HSE06 run on NbMoCo (space group Cm, monoclinic), I4mm ordering finished: calculated electronic band gap = 0.00 eV
HSE06+D3 run on HgBrI (space group Cmc2₁, orthorhombic), at 1 gigapascals finished: atomic volume = 35.1 Å³ per atom
rev-vdW-DF2 run on CF₄ (perfluoromethane) (space group Cmc2₁, orthorhombic), at 3 gigapascals finished: atomic volume = 10.7 Å³ per atom [experiment: CF4 (C2/c) at ambient pressure: volume 13.28 Å³/atom (diffraction)]
PBEsol run on Cd4SnSe5 (space group I-4) finished: electron band mass = 0.89 m0